DFT results

Crystal; Space group; Case; experiment; Method; Calculated energy gap [eV]
monoclinic Sc3In2N5; C2/m, #12; -; -; HSEsol; 2.25
trigonal TaMoN2; P-3m1, #164; -; -; rev-vdW-DF2; 0.00
W; Im-3m; (111) surface, 7.3 Å film; bulk W (Im-3m): band gap = 0 eV (a metal, no gap); LDA (VWN); 0.00
K2RbCl3; I4/mmm; -; -; HSE06@PBE; 6.44
rhombohedral Bi2S3; R-3m, #166; -; Bi2S3 (Pnma): band gap = 1.28 eV; HSE06@PBE; 1.27
orthorhombic ZrVB4; Immm, #71; -; -; GGA-PBE; 0.00
NiZnSn2; -; (10-10) film, about 7 Å thick, with Ge for the outermost Sn; -; vdW-DF-C09; 0.00
orthorhombic BaTiO3; -; -; BaTiO3 (perovskite, P4mm): band gap = 3.3 eV (approximate); B3LYP; 4.12
rhombohedral Ti2NO; R-3m, #166; (11-20)-oriented surface, d_slab = 7.5 Å; -; GGA-PBEsol; 0.00
tetragonal In2BAlN4; I-4, #82; (100)-oriented surface, d_slab = 11.4 Å; -; PBE0+D4; 1.47
tetragonal Y2ScInN4; I-4m2, #119; (100)-oriented surface, d_slab = 9.6 Å; -; GGA-PBE; 1.10
InGaS3; Cm; (010) surface, 7.6 Å film; bulk InGaS3 (P61): band gap = 2.73 eV (imaging spectroscopic ellipsometry); HSE06@PBE; 2.62
hexagonal SrAs; P-62m, #189; (10-10)-oriented surface, d_slab = 21.4 Å; -; GGA-PBEsol; 0.00
trigonal InGa2As3; P3m1, #156; (11-20)-oriented surface, d_slab = 6.3 Å; -; GGA-PBE; 0.45
zincblende InN; -; (110)-oriented surface, d_slab = 16.1 Å; bulk InN (zincblende, F-43m): band gap = 0.61 eV (direct); r²SCAN; 0.39
rhombohedral PdBr2; R-3m, #166; -; -; LDA; 0.00
HfO2; Pca21; (100) surface, 7.8 Å film; bulk HfO2 (monoclinic, P21/c): band gap = 5.7 eV; GGA-PBE; 4.16
monoclinic SnPtS4; C2/m, #12; nanosheet, 1L; -; HSE06@PBE; 2.07
tetragonal RuIrCo3; I4mm, #107; (110)-oriented surface, d_slab = 7.4 Å; -; GGA-PBE; 0.00
monoclinic GeSi2N4; P2_1/m, #11; (010)-oriented surface, d_slab = 5.9 Å; -; HSE; 2.94
CdCl2-type NiCl2; R-3m, #166; nanosheet, 2-layer-thick film; bulk NiCl2 (R-3m): band gap = 4.7 eV (single crystal, 100 K, photoconductivity); LDA+U; 2.72
tetragonal Sr2HfSnO6; I4/m, #87; (100)-oriented surface, d_slab = 8.5 Å; -; revPBE; 2.56
monoclinic Pt6CoIrSi8; Cm, #8; -; -; r²SCAN; 0.00
trigonal CdSn2Cl6; P-31m, #162; -; -; GGA-PBEsol; 1.47
orthorhombic SnSiO4; Cmmm, #65; -; -; LDA; 2.36
orthorhombic Ta2O5; Cmmm, #65; (010)-oriented surface, d_slab = 12.9 Å; bulk Ta2O5 (Amm2): band gap = 4.0 eV (powder, diffuse reflectance); LDA; 0.90
SnGeF4; C2221; -; -; HSE06@PBE; 4.52
2H-CdI2; -; nanosheet, 4-layer-thick film; CdI2 (P-3m1): band gap = 3.48 eV (an indirect gap, at 77 K, by optical absorption, on a single crystal); PBE+D3(BJ); 2.33
tetragonal MgCdTe2; I-42d, #122; (110)-oriented surface, d_slab = 9.1 Å; -; optB88-vdW; 2.15
tetragonal Sc2InN3; I4/mmm, #139; (110)-oriented surface, d_slab = 6.8 Å; -; LDA; 1.27
hexagonal NbWMo2Te8; P-6m2, #187; -; -; rVV10; 0.00
orthorhombic Ta5WC6; Cmmm, #65; (010)-oriented surface, d_slab = 6.7 Å; -; GGA-PBE; 0.00